Cd6GeO8 (Fm-3m)
functional: hybrid DFT (HSE06)
computed bandgap: 1.4 eV

V<sub>2</sub>CoIrGe<sub>2</sub> (Pm, No. 6)
functional: DFT (r2SCAN)
computed bandgap: 0.6 eV

Ra<sub>2</sub>YPuO<sub>6</sub> (Fm-3m, No. 225)
functional: hybrid DFT (HSE06)
computed bandgap: 3.1 eV

K3FeSe3 (P21/c)
functional: r²SCAN+rVV10
computed bandgap: 1.5 eV

Mg<sub>3</sub>Ag<sub>6</sub>In<sub>2</sub> (C2/m, No. 12)
functional: DFT (r2SCAN)
computed bandgap: 0.0 eV

Sn<sub>3</sub>O<sub>4</sub> (tritin tetraoxide) (P2<sub>1</sub>/c, No. 14)
functional: GW (G0W0@r²SCAN)
computed bandgap: 3.1 eV
experiment: Sn3O4 (P21/c): band gap = 2.61 eV (nanostructure, diffuse reflectance)

MnVO(PO<sub>4</sub>) (P-1, No. 2)
functional: hybrid DFT (HSE06)
computed bandgap: 3.1 eV

Ba2InSbS5 (Cmc21)
functional: r²SCAN+rVV10
computed bandgap: 1.5 eV